DFT results

Task: estimate the r2SCAN+rVV10 result for Zn23Cd8MgTe32 [P-42m].
Answer: calculated density 5.67 g/cm^3, energy relative to the most stable decomposition products 12 meV/atom and atomisation energy per atom 2.58 eV atom⁻¹

Task: estimate the PBEsol result for Sc8As4Se3 [C2/m].
Answer: calculated density 4.82 g/cm^3, energy relative to the most stable decomposition products 58 meV/atom and total density of states (TDOS) at EF 0.45 per eV per atom

Experiment gives La2O3 (Ia-3) a density of 5.898 g/cm³ (cubic). Experiment gives La2O3 (P-3m1) a cohesive energy of 7.03 eV per atom (with the zero-point motion left in, extrapolated to 0 K, from enthalpies of formation and atomisation).
Q: What does r2SCAN+rVV10 give for cubic lanthanum(III) oxide [Ia-3]?
A: The calculated density is 5.93 g/cm^3 and the atomisation energy per atom is 7.12 eV atom⁻¹.

Task: estimate the r²SCAN result for ordered Mo3Ge0.5Si0.5 [Pm-3].
Answer: calculated density 9.49 g/cm^3, energy relative to the most stable decomposition products 2 meV/atom, atomisation energy per atom 5.53 eV atom⁻¹ and total density of states (TDOS) at EF 0.45 per eV per atom

Q: What does r²SCAN give for Cu3IO4 [Fm-3m]?
A: The calculated density is 6.33 g/cm^3, the energy relative to the most stable decomposition products is 34 meV/atom and the atomisation energy per atom is 3.63 eV atom⁻¹.

Task: estimate the r2SCAN+rVV10 result for Pd3Ca2Ge [R-3m].
Answer: calculated density 7.09 g/cm^3, energy relative to the most stable decomposition products -24 meV/atom, atomisation energy per atom 4.44 eV atom⁻¹ and total density of states (TDOS) at EF 0.26 per eV per atom

Task: estimate the r²SCAN result for Pd6MgSi4 [P-6m2].
Answer: calculated density 7.84 g/cm^3, energy relative to the most stable decomposition products 15 meV/atom, atomisation energy per atom 4.70 eV atom⁻¹ and total density of states (TDOS) at EF 0.29 per eV per atom

In the lab, Si (Fd-3m) shows a density of 2.33 g/cm³ (bulk) and a cohesive energy of 450 kJ/mol (enthalpy of sublimation).
Q: What does r2SCAN+rVV10 give for lonsdaleite silicon?
A: The calculated density is 2.33 g/cm^3, the energy relative to the most stable decomposition products is 13 meV/atom and the atomisation energy per atom is 4.81 eV atom⁻¹.